Q: What does PBE0 give for rhombohedral ordered In0.5Ga0.25Al0.25P (space group R3m) (under biaxial strain of +1.6% in the (0001) plane)?
A: The calculated minimum direct band gap is 2.249 eV.

Task: estimate the HSE06 result for orthorhombic ordered PbS0.6Se0.4 (space group Immm).
Answer: calculated minimum direct band gap 0.681 eV

Q: What does HSEsol give for monoclinic Mg3CrN4 (space group C2/m)?
A: The calculated minimum direct band gap is 2.514 eV.

Task: estimate the HSE06 result for orthorhombic Sr2Ta2O7 (space group Cmc21) (+0.75% axial strain in the [010] direction).
Answer: calculated minimum direct band gap 4.383 eV
In the lab, unstrained Sr2Ta2O7 (Cmcm) shows a band gap of 4.6 eV.

Task: estimate the M06-SX result for hexagonal ordered W0.25Mo0.75Se2 (space group P-6m2) (under biaxial strain of -1% in the (0001) plane).
Answer: calculated minimum direct band gap 2.141 eV

Q: What does SCAN give for hexagonal SrPdO3 (space group P63/mmc)?
A: The calculated minimum direct band gap is 2.096 eV.

Task: estimate the HSE06+D3 result for rhombohedral TiSHI (space group R3m).
Answer: calculated minimum direct band gap 2.087 eV and 50th-percentile optical transition energy 4.779 eV

Q: What does DD-r2SCANH give for C2H12N12O4 (space group C2/c) (at 4 GPa)?
A: The calculated minimum direct band gap is 4.560 eV.